{"compound": "hexagonal CsBrF2", "space_group": "P6_3/mmc", "method": "BEEF-vdW", "E_f [eV/atom]": -1.94}
{"compound": "InS", "space_group": "R-3m", "system": "-2% biaxial strain in the (0001) plane", "method": "PET-OMAD-S+D3(BJ) (machine-learned potential)", "average volume per atom [A^3/atom]": 24.0, "measured": "unstrained InS (Pnnm): volume = 23.29 Å³/atom (diffraction)"}